First-principles data

Task: estimate the r2SCAN result for CaRhIn₅ (P4/mmm, no. 123).
Answer: electrical resistivity of a square nanowire 8 nm wide at room temperature (r2SCAN) 30.7 μΩ·cm

Q: What does r2SCAN+rVV10 give for PbSnI2 (R-3m)?
A: The V/N is 48 Å³/atom.

Task: estimate the r2SCAN result for alpha-Na₂MgPb.
Answer: magnetization M 0.0 μB per atom

Q: What does r2SCAN give for TiTcAs₂ (Pmc2₁, no. 26)?
A: The calculated band gap Eg is 0.0 eV.

Q: What does r2SCAN give for PbHfS₃ (R3c, no. 161)?
A: The high-frequency dielectric constant is 9.70.

Task: estimate the a calculation of effective masses (r2SCAN on HSE06's structure, without spin-orbit coupling) result for KLiTiO₃ (Cmcm, no. 63).
Answer: smallest principal effective mass of holes 1.45 m_e, largest principal effective mass of holes 8.10 m_e, splitting between the top two valence bands at the VBM 0.26 eV, minimum energy separation to the next conduction band for states near the CBM 0.79 eV and minimum energy spacing between the highest and second-highest valence bands near the band edge 0.00 eV

Task: estimate the r2SCAN+rVV10 result for CsMgSb (P-6m2).
Answer: V/N 40 Å³/atom

Q: What does HSE06 give for Fr₂SnBi₂ (Cccm, no. 66)?
A: The calculated minimum vertical gap between the valence and conduction bands is 0.58 eV.

Q: What does r2SCAN+D4 give for LuOAt (C2/m, no. 12)?
A: The E_compound − E_competing phases is -81 meV atom⁻¹.

Task: estimate the r2SCAN+D4 result for HgBr (I4/mmm).
Answer: minimum energy spacing between the highest and second-highest valence bands near the band edge 0.43 eV, smallest principal effective mass of holes 0.70 m_e, largest principal effective mass of holes 4.59 m_e and splitting between the top two valence bands at the VBM 0.75 eV

Q: What does r2SCAN give for BaAg2SnS4 (I222)?
A: The E_form is -0.9 eV per atom.

Task: estimate the r2SCAN+rVV10, for the best-conducting or the mean polarisation result for Nb₂NS₂ (P3̄m1, no. 164).
Answer: lowest plasmon excitation energy (polarization-averaged or polarized along the best-conducting direction) 8.04 eV

Task: estimate the r2SCAN+rVV10 result for NaSb2O2Cl3 (C2/m).
Answer: V/N 23 Å³/atom

Task: estimate the a learned potential, Reuss's bound at 300 K, on a structure that the potential relaxed and DFT didn't result for YbLuNi₂ (Fm3̄m, no. 225).
Answer: Reuss-averaged bulk modulus BR at room temperature (ML potential) 90.6 GPa

Task: estimate the r2SCAN result for URh₆Si₄ (P6̄m2, no. 187).
Answer: magnetization M 0.2 μB per atom

Q: What does optB86b-vdW give for K₂InBrCl₂ (Immm, no. 71)?
A: The V/N is 33 Å³/atom.

Q: What does r2SCAN give for La₄Lu (R3̄m, no. 166)?
A: The magnetization M is 0.0 μB per atom.

Q: What does r2SCAN give for SrZnO₂ (Pnma, no. 62)?
A: The me* is 0.35 m_e.

Q: What does r2SCAN+rVV10 give for YSeI (Pmmn)?
A: The magnetization M is 0.0 μB per atom.

Q: What does phonons alone in r2SCAN, at 300 K give for ZrOs (Pm-3m)?
A: The 300 K mean free path of conduction electrons is 58.4 nm.

Task: estimate the r2SCAN result for BaCaZr₂O₆ (R3, no. 146).
Answer: ρ 5.36 g/cc and cohesive energy 6.81 eV per atom

Task: estimate the HSE06's gap, shifted by Allen-Heine-Cardona theory (PBEsol) and a learned potential's expansion (of a structure that only it relaxed) result for β-Li₃VO₄.
Answer: calculated band gap at room temperature 4.61 eV
In experiments on it, the optical gap is 3.87 eV (single crystal, UV-visible transmission edge).

Task: estimate the r2SCAN+rVV10 result for Li2CdSnS4 (Pmn21).
Answer: magnetization M 0.0 μB per atom

Q: What does r2SCAN give for La₃O₄Br (Amm2, no. 38)?
A: The E_form is -3.5 eV per atom.

Task: estimate the HSE06 result for Hg(SCN)₂ (C2/m, no. 12).
Answer: calculated band gap Eg 3.4 eV

Q: What does r2SCAN give for Pd2PtAg (Cmmm)?
A: The ρ is 13.87 g/cc, the E_compound − E_competing phases is -8 meV atom⁻¹, the cohesive energy is 4.25 eV per atom and the D(EF) is 1.02 per eV per atom.

Q: What does r2SCAN give for ScB (R-3m)?
A: The transport spin polarization (negative if minority spins dominate) is 0.0 %.

Task: estimate the r2SCAN+rVV10 result for Ca(OH)2 (P21/c).
Answer: magnetization M 0.0 μB per atom

Q: What does r2SCAN+rVV10 give for Bi₂PoTe₂ (R3̄m, no. 166)?
A: The ρ is 8.19 g/cc, the E_compound − E_competing phases is 24 meV atom⁻¹ and the cohesive energy is 2.72 eV per atom.

Task: estimate the r2SCAN+rVV10 result for Pr₂Pt₂Te (R3̄m, no. 166).
Answer: E_form -1.3 eV per atom

Q: What does r2SCAN, of the electrons alone, at long wavelengths give for Rb₂AuICl₆ (Cmmm, no. 65)?
A: The double refraction is 0.453 and the n is 1.746.

Q: What does r2SCAN+rVV10 give for HfSiTe (P4/nmm)?
A: The flat-surface absorptance averaged over the solar spectrum is 57 %, the LSPR quality factor −ε′/ε″ (λ = 633 nm) is 0.00, the 633 nm reflectivity is 36 %, the visible light transmittance of a film 10 nm thick is 40 % and the reflectance contrast between polarisations at 633 nm is 1 points.